Calculated properties

[vdW-DF-C09] Ag2CaSiS4 [I-42m, tetragonal] (remark: doubtful: it relaxed to a cell whose proportions differ from the given one's by over 8%): electron band mass = 0.25 m_0
[PBEsol+DMFT] Ta2V4N3 [C2/m]: largest screened d-shell local moment in the paramagnetic phase = 0.172 μB, max. instantaneous d moment = 1.822 μB, m*/m_band = 1.276
[PBEsol] LiGaSSe [I212121], -2% biaxial strain in the (010) plane: E_strained − E_unstrained = 3.407 meV per atom, average in-plane stress (σxx + σyy)/2 (tensile > 0) = -1.315 GPa
[PBEsol] ordered K0.5Na1.5PtH2 [P-4m2, tetragonal] (remark: doubtful): directionally averaged hole effective mass (harmonic mean) = 6.044 m_0
[PBE0+SOC] ordered Ga0.5Al0.5BSb2 [Pmm2, orthorhombic]: volume = 23.1 Å3/atom
[HSE06] AgRbTe [P63/mmc, hexagonal]: formation enthalpy = -0.78 eV per atom
[LDA+U] VLiO2 [P63/mmc, hexagonal]: volume = 7.9 Å3/atom
[TASK] B2NP [R3m, rhombohedral], +4.5% equibiaxial strain in (10-10) (remark: doubtful: the gap is so narrow that the bands may be crossed or inverted): theoretical minimum direct energy gap = 0.765 eV
[PBEsol] Li2O [Fm-3m], +2.25% shear strain between [001] and [110]: theoretical band-gap energy = 4.85 eV [measured: unstrained Li2O (Fm-3m): band gap = 8.0 eV]
[PBEsol] TaHfO4 [I41md, tetragonal]: min. optical phonon freq. at Γ (imag. as negative) = -66.84 cm-1
[HSE06] MgPt2Al [I4/mmm]: elastic modulus C13 = 133.0 GPa, elastic modulus C33 = 236.6 GPa, elastic modulus C44 = 90.27 GPa, Poisson's ratio (Voigt–Reuss–Hill average) = 0.308, longitudinal wave velocity of the polycrystalline aggregate = 4.685 km s⁻¹, aggregate shear-wave velocity VS = 2.467 km s⁻¹
[rVV10] BiSbAlS4I [Cm, monoclinic]: min. optical phonon freq. at Γ (imag. as negative) = 42.52 cm-1
[vdW-DF2] PbFe2Sr3O9 [P-3m1, trigonal] (remark: doubtful: it includes the strain energy of another functional's geometry): formation enthalpy = -2.22 eV per atom
[HSE06] Pd2V [Cmcm, orthorhombic]: theoretical band-gap energy = 0.00 eV
[PET-MAD-S 1.6 (machine-learned potential)] A15 V3Ga [Pm-3n] (remark: without LO-TO splitting): maximum zone-center phonon frequency (no LO-TO splitting) = 251 cm-1
[PBEsol] CdBeGe2As4 [I-4, tetragonal]: compression modulus = 67 GPa